## rhombohedral AgRhO2 [R-3m], keeping the NaRhO2 lattice
DFT-PBE results
calculated lowest direct band-gap energy E_dir: 0.257 eV

## cubic Sc3BSn [Pm-3m], keeping the Sc3BPb lattice
DFT-PBEsol results
⟨dNN⟩: 2.507 Å
average distance from the Sn site to its 12 nearest neighbors: 3.274 Å

## B2NAs [P-4m2], +3% uniaxial strain along [110], other dimensions held
PET-OMat-S (machine-learned potential) results
energy relative to the unstrained structure: 10.31 meV/atom
σ (uniaxial, tension positive): 11.19 GPa

## scheelite-type BaMoO4 [I41/a]
HSE06@PBE results
calculated VBM–CBM gap: 5.85 eV
measured: optical gap 4.43 eV (at an unstated temperature, by optical absorption, on a single crystal)

## zinc-blende gallium(III) arsenide, uniaxial strain ∥ [110]: -1.2%
HSE06@PBE results
calculated lowest direct band-gap energy E_dir: 1.229 eV
measured: unstrained GaAs (cubic, F-43m): band gap 1.4 eV (298 K)

## trigonal HfTa3Al2C2 [P3m1]
PET-OMat-S (machine-learned potential) results
G_Hill: 109.2 GPa
aggregate Young's modulus Y (VRH): 270.6 GPa
elastic stiffness coefficient c11: 306.3 GPa
elastic stiffness coefficient c12: 94.87 GPa
elastic stiffness coefficient c13: 113.5 GPa
elastic stiffness coefficient c33: 298.7 GPa

## trigonal PdAuInSb [P3m1]
DFT-r2SCAN results
electronic DOS in a window of about ±0.2 eV centered on the Fermi energy: 0.329 states/eV per atom
average vF: 8.940 10⁵ m/s

## rock-salt SrO [Fm-3m]
GLLB-SC results
average electron effective mass: 0.57 m_e
measured: electron mass 0.77 m_e (polaron, Hall mobility)

## tetragonal CuAgIn2Te4 [I-4]
DFT-PBEsol results
mass per unit volume: 6.053 g/cm^3
⟨dNN⟩: 2.645 Å
lattice parameter a: 6.291 Å
cell parameter along the c axis: 12.64 Å
mean Cu–neighbor distance (4 nearest neighbors): 2.558 Å
mean Ag–neighbor distance (4 nearest neighbors): 2.736 Å

## CsO3Cl [R3m]
DFT-HSE06 results
calculated VBM–CBM gap: 7.00 eV

## fluorite-type lead difluoride
DFT-PBEsol results
G_Hill: 24.08 GPa
aggregate Young's modulus Y (VRH): 65.45 GPa
elastic stiffness coefficient c11: 113.1 GPa
elastic stiffness coefficient c12: 59.59 GPa
elastic stiffness coefficient c44: 22.44 GPa
Poisson's ratio νH in the Hill approximation: 0.359
measured: shear modulus 22.43 GPa (fluorite, single crystal, 298 K, Hill average of single-crystal constants, resonance), Young's modulus 60.6 GPa (β), C11 88.8 GPa (cubic, single crystal, 300 K), C12 46.63 GPa (cubic, single crystal, 298 K), C44 24.54 GPa (fluorite, single crystal), Poisson's ratio 0.33 (β)

## tiemannite (mercuric selenide), under 8 GPa
DFT-PBEsol results
vL (polycrystal): 3.314 km/s
speed of sound (shear waves, polycrystal): 0.896 km/s
Debye characteristic temperature from elastic data: 103.0 K
measured: HgSe (F-43m) at ambient pressure: Debye temperature 151 K (from elastic constants, 10 MHz pulse-echo elastic constants)

## monoclinic ordered Sc0.5Al0.5N [C2/m]
DFT-PBEsol results
bulk elastic modulus: 184 GPa

## cubic CaZn3O4 [P-43m]
rigid-ion Morse (force field) results
G_Hill: 19.73 GPa
aggregate Young's modulus Y (VRH): 56.22 GPa
elastic stiffness coefficient c11: 139.7 GPa
elastic stiffness coefficient c12: 116.5 GPa
elastic stiffness coefficient c44: 28.19 GPa
Poisson's ratio νH in the Hill approximation: 0.425

## KTaO3 [Pm-3m], -2.4% biaxial strain in the (001) plane
DFT-PBE results
energy relative to the unstrained structure: 24.48 meV/atom
mean in-plane stress σ∥ (positive = tensile): -12.86 GPa

## LiF [Fm-3m], -1% biaxial strain in the (111) plane
WC results
calculated lowest direct band-gap energy E_dir: 8.877 eV
measured: unstrained LiF (Fm-3m): band gap 13.6 eV (direct, at zone centre)

## rhombohedral Li3Ga2 [R-3m]
DFT-PBEsol results
lattice parameter a: 4.306 Å
cell parameter along the c axis: 13.68 Å
mass per unit volume: 3.633 g/cm^3
⟨dNN⟩: 2.639 Å
measured: a = 4.367, c = 13.896 Å (diffraction)

## hexagonal Sc2Ge [P63/mmc]
DFT-PBEsol results
remark: without LO-TO splitting
highest Γ-point phonon frequency: 270 cm^-1

## Os2Al3 [I4/mmm]
DFT-PBEsol results
electronic DOS in a window of about ±0.2 eV centered on the Fermi energy: 0.397 states/eV per atom
isotropically averaged Drude plasma energy: 4.418 eV
Drude ħω_p (ab-plane component): 5.097 eV
c-axis unscreened plasma energy: 2.572 eV
mean ρ0 × λ over crystal directions: 14.98 10⁻¹⁶ Ω m²
in-plane ρ0 × λ (⊥ c): 11.54 10⁻¹⁶ Ω m²

## rock-salt ZrN [Fm-3m], +2.25% shear strain between [110] and [001]
DFT-PBEsol results
bulk resistivity at room temperature: 11.4 micro-ohm cm
measured: unstrained ZrN (Fm-3m): resistivity 20 μΩ cm (ceramic)

## WVC [I-4m2]
DFT-r2SCAN results
remark: without LO-TO splitting
highest Γ-point phonon frequency: 835 cm^-1

## trigonal ordered Ga0.5In0.5P [P3m1]
DFT-PBEsol results
remark: without LO-TO splitting
highest Γ-point phonon frequency: 352 cm^-1
measured: Ga0.5In0.5P (alloy, F-43m): highest zone-centre phonon 372 cm⁻¹ (infrared transmission)

## NiAs-type vanadium monophosphide
DFT-r2SCAN results
electronic DOS in a window of about ±0.2 eV centered on the Fermi energy: 0.619 states/eV per atom
isotropically averaged Drude plasma energy: 3.112 eV
Drude ħω_p (ab-plane component): 2.905 eV
c-axis unscreened plasma energy: 3.489 eV
mean ρ0 × λ over crystal directions: 15.39 10⁻¹⁶ Ω m²
in-plane ρ0 × λ (⊥ c): 17.25 10⁻¹⁶ Ω m²

## tetragonal HfNbCN [I41md]
DFT-PBEsol results
electronic DOS in a window of about ±0.2 eV centered on the Fermi energy: 0.303 states/eV per atom
G_Hill: 189.2 GPa
aggregate Young's modulus Y (VRH): 465.8 GPa
elastic stiffness coefficient c11: 648.6 GPa
elastic stiffness coefficient c12: 127.5 GPa
elastic stiffness coefficient c13: 112.6 GPa

## Rb2PtSe2 [Immm], on the lattice of Rb2PtS2
HSE06@PBE results
calculated VBM–CBM gap: 2.03 eV

## hexagonal Ru3Rh [P-6m2]
PET-OMat-S (machine-learned potential) results
remark: without LO-TO splitting
highest Γ-point phonon frequency: 263 cm^-1

## cubic InB3N4 [P-43m], (001) biaxial strain, ε∥ = +1.5%, ε⊥ = 0
DFT-PBEsol results
average electron effective mass: 0.95 m_e

## rutile stannic oxide
DFT-PBEsol results
elastic stiffness coefficient c33: 406.0 GPa
elastic stiffness coefficient c44: 89.66 GPa
Poisson's ratio νH in the Hill approximation: 0.301
measured: C33 449 GPa (single crystal, ultrasonic pulse superposition), C44 103.7 GPa (single crystal), Poisson's ratio 0.29 (298 K)

## GaAlP2 [R3m]
PBE+D3(BJ) results
directional harmonic mean hole mass ⟨1/mh*⟩⁻¹: 0.261 m_e

## tetragonal ordered W0.875Mo0.125 [P-4m2]
PET-MAD-S 1.6 (machine-learned potential) results
volume: 16.1 Å³ per atom

## zinc-blende InP [F-43m], -0.75% uniaxial strain along [001]
PBE+D3 results
calculated VBM–CBM gap: 0.61 eV
measured: unstrained InP (zincblende, F-43m): band gap 1.42 eV (direct)

## tetragonal NaSnSi [P4/nmm]
DFT (LDA) results
electronic DOS in a window of about ±0.2 eV centered on the Fermi energy: 0.300 states/eV per atom